Computed values

Crystal  Space group  Theory  Volume per atom [Å3/atom]  lab value
La2Ir2Cu  Immm, No. 71  r2SCAN  21.4  -
La4Rh  I41/amd, No. 141  r2SCAN  35.0  -
LaRu2Ga2B  P4/mmm  r2SCAN  16.5  -
La3Y  I4/mmm, No. 139  r2SCAN  36.3  -
β-ErH2  Fm-3m  r2SCAN  11.1  volume = 11.20 Å³/atom (diffraction)
K3AlP2  P-1, No. 2  r2SCAN+rVV10  28.8  volume = 29.67 Å³/atom (diffraction)
CeZrV2O6  R3, No. 146  r2SCAN+U  12.2  -
Li3AuSe2  Ibam, No. 72  r2SCAN  19.5  -
SrGe2Br6  P21/c, No. 14  r2SCAN+rVV10  33.3  -
LuRh3C  Pm-3m, No. 221  r2SCAN  14.0  -
Ba2Ir2Sn  C2/c, No. 15  r2SCAN  27.1  -
La2MgAu4Ge3  P-4m2, No. 115  r2SCAN  21.3  -
Y2Cu2Bi  P4/mbm  r2SCAN  22.0  -
RbMgCo2Br8  P-1, No. 2  r2SCAN+U+rVV10  29.1  -
Na2Cu2PuSe4  C2/m, No. 12  r2SCAN  22.3  -
Ti6FeS2  P-62m  r2SCAN  14.4  -
HfIr5Al4  P4/mmm, No. 123  r2SCAN  14.2  -
Cs2NaYSb2  Ibam, No. 72  r2SCAN+rVV10  41.3  -
CsNaTiF6  Pbcm, No. 57  r2SCAN  16.6  -
La3Zn4Ge4  C2/m, No. 12  r2SCAN  21.5  -
HfTa2Mn3  P4/mmm, No. 123  r2SCAN  14.6  -
MnAu5Bi  P4/mmm, No. 123  r2SCAN  20.2  -
UNiC2  P4/nmm, No. 129  r2SCAN  11.2  -
Ni2Al2Si  Pmmn, No. 59  r2SCAN  13.0  -
Ca2Au4Ga3Al  P-4m2  r2SCAN  20.2  -
Mn(O2)2  P2/m  r2SCAN  10.4  -
Ca2Au6Sn3  P-62m, No. 189  r2SCAN  23.4  -
Ba2CoF6  C2/m  r2SCAN+U  15.6  -
Nb6Cr5Fe  Immm  r2SCAN  14.8  -
W3Mo  Cmcm, No. 63  r2SCAN  15.8  -
BaYMnTe4  P21/m, No. 11  r2SCAN+rVV10  32.5  -
Hf2NiPt  Amm2, No. 38  r2SCAN  17.4  -